First-principles data

Task: estimate the r²SCAN+U result for rhombohedral W2Cr2ScO3F9 [R32].
Answer: volume 13.2 Å³ per atom

Experimentally, Sn (I41/amd) has a volume of 27.06 Å³/atom (298 K, diffraction).
Q: What does DFT-r2SCAN give for tetragonal tin [I4/mmm] (spin-unpolarized)?
A: The volume is 30.9 Å³ per atom.

Task: estimate the r²SCAN+rVV10 result for monoclinic Mo2Cu2Te5 [P2_1/c].
Answer: volume 22.9 Å³ per atom

Task: estimate the DFT-r2SCAN result for monoclinic Cu4O [C2/m].
Answer: volume 12.3 Å³ per atom

Task: estimate the DFT-r2SCAN result for orthorhombic GaLaSr2S5 [Ccce].
Answer: volume 24.3 Å³ per atom

Task: estimate the r²SCAN+rVV10 result for trigonal GeSe3S [P3_1].
Answer: volume 28.2 Å³ per atom

Q: What does r²SCAN+rVV10 give for chalcopyrite BeCN2 [I-42d]?
A: The volume is 6.1 Å³ per atom.

Task: estimate the SCAN result for rhombohedral cesium cyanide [R3m].
Answer: volume 25.0 Å³ per atom